According to r2SCAN meta-GGA, Li3TaNb2Co3Al3 (P1) (remark: doubtful: the gap is so narrow that the bands may be inverted) has a m_e* of 2.25 m_0. According to rVV10, SiGeS4 (P-3m1) has a ΔH_f of -0.44 eV atom⁻¹. According to PET-OMat-S (machine-learned potential), Rb3LiAg2Bi2 (Pm) has a ΔH_f of -0.25 eV atom⁻¹. According to PET-OMAD-S (machine-learned potential), Mo3Pd2 (I4/mmm) has a stiffness matrix element C44 of 15.25 GPa, a Poisson's ratio (Voigt–Reuss–Hill average) of 0.430, an isotropic aggregate V_P of 5.138 km s⁻¹, a S-wave velocity of the polycrystalline material of 1.800 km s⁻¹ and a Debye temperature derived from elastic moduli of 248.0 K. At the r2SCAN meta-GGA level, Nb2SiC (P63/mmc) (+2% biaxial strain in the (0001) plane, other dimensions held) shows a density of states within about 0.2 eV of the Fermi energy of 0.333 states/eV per atom, a strain-induced change in total energy of 14.76 meV atom⁻¹ and an average in-plane normal stress (+ tensile, − compressive) of 8.194 GPa. According to DFT (PBEsol), AgSbSe (Pnma) has an average volume per atom of 28.5 Å³/atom. At the r2SCAN+rVV10 level, Cr3Ir (Pm-3n) (-1.5% biaxial strain in the (001) plane) shows an average volume per atom of 11.9 Å³/atom. Measurements on unstrained Cr3Ir (Pm-3n) find a volume of 12.71 Å³/atom (diffraction). According to GW (G0W0 from r2SCAN), weberite-type La3NbO7 (Pnma) (+2.4% biaxial strain in the (100) plane, other dimensions held) has a calculated min. direct gap of 4.794 eV. According to PET-OMat-S (machine-learned potential), Cd2NiC10N4O8H14Cl4 (P-1) has a softest optical mode frequency at q = 0 (negative if unstable) of 48.12 cm-1. At the r2SCAN meta-GGA level, Sr2AuZn (P21/m) shows a d_min(Zn–first shell) of 2.678 Å and a distance from zinc to the furthest atom in its first coordination sphere of 2.678 Å. At the PET-OMAD-S (machine-learned potential) level, Ag7Ge (Fm-3m) shows a softest optical mode frequency at q = 0 (negative if unstable) of 41.17 cm-1. According to PET-OMat-S (machine-learned potential), CaLaIrNi (Amm2) has a B_0 of 53 GPa. According to optB88-vdW, CsHgNO3Cl2 (P63/mmc) has a m_e* of 1.00 m_0. According to MACE-MPA-0 (machine-learned potential), NiAg8In5 (Amm2) has a softest optical mode frequency at q = 0 (negative if unstable) of 17.99 cm-1. According to DFT (PBEsol), SrNiPdSi (P-3m1) has a ΔH_f of -0.59 eV atom⁻¹. According to DFT (PBEsol), Nb2Mn3Co (R-3m) has an average volume per atom of 12.6 Å³/atom. According to r2SCAN meta-GGA, Pb2Cd3SnS6 (P3m1) (on the lattice of Pb2Cd3SnSe6) (remark: doubtful: a control may not isolate what it is meant to, or may not be quite as described) has an optical transition energy (median) of 3.767 eV. According to DFT-LDA, VMo2TaS8 (P3m1) has a magnetic moment of 0.04 μB/atom. According to r2SCAN+SOC, Ni2PdSn (Ama2) (at 4 GPa) has a density of states within about 0.2 eV of the Fermi energy of 0.491 states/eV per atom. According to PET-OMat-S (machine-learned potential), TaTiCoIn (P4mm) has a stiffness matrix element C44 of 63.81 GPa, a Poisson's ratio (Voigt–Reuss–Hill average) of 0.309, an isotropic aggregate V_P of 4.559 km s⁻¹, a S-wave velocity of the polycrystalline material of 2.397 km s⁻¹ and a Debye temperature derived from elastic moduli of 313.1 K. At the DD-RSH-CAM level, Na2ZnSnSe4 (I-42m) shows a calculated min. direct gap of 2.903 eV. At the MACE-MPA-0 (machine-learned potential) level, CaLaZn (I4mm) shows a Voigt–Reuss–Hill shear modulus of 18.72 GPa, a VRH Young's modulus of 46.43 GPa, a stiffness matrix element C11 of 53.12 GPa, a stiffness matrix element C12 of 16.36 GPa, a stiffness matrix element C13 of 19.96 GPa and a stiffness matrix element C33 of 49.20 GPa. According to HISS, TaCoRu (P63/mmc) has an average volume per atom of 13.3 Å³/atom. According to HSE06+BSE, Ge2H12B2N2 (P21/c) has a binding energy E_b of the lowest-energy direct exciton of 0.932 eV and a n(589 nm) with excitonic effects of 1.944. According to DFT (PBEsol), HfZr3O8 (P1) (+0.75% biaxial strain in the (001) plane) has a m_e* of 1.75 m_0. At the DFT (PBEsol) level, RhCuAl (Fmmm) shows a density of 6.884 g/cm^3, an average distance from each atom to its closest neighbor of 2.478 Å, an a of 5.610 Å, a length of lattice vector b of 7.914 Å, a c-axis length of 8.408 Å and an average nearest-neighbor distance at the 9-coordinate Cu site of 2.688 Å. At the r2SCAN meta-GGA level, Ag3Ba2SrAsSb2 (Amm2) shows a density of 6.473 g/cm^3, an average distance from each atom to its closest neighbor of 3.046 Å, an a of 4.856 Å, a length of lattice vector b of 13.51 Å, a c-axis length of 7.856 Å and an average nearest-neighbor distance at the 12-coordinate Ag site of 3.394 Å. At the HSE06 hybrid DFT level, Ru2CoAgAl6 (Amm2) shows an average volume per atom of 13.7 Å³/atom. According to optPBE-vdW, NbWMoSe6 (Cm) (remark: doubtful: it includes the strain energy of another functional's geometry) has a ΔH_f of -0.67 eV atom⁻¹. According to rev-vdW-DF2, Sc2AlInS6 (Cm) has a ΔH_f of -1.44 eV atom⁻¹. According to r2SCAN meta-GGA, Al2Ge2O7 (P43212) has a m_e* of 0.35 m_0. At the DFT (PBEsol) level, Nb3Ti2Mo2 (R-3m) shows an average volume per atom of 16.4 Å³/atom.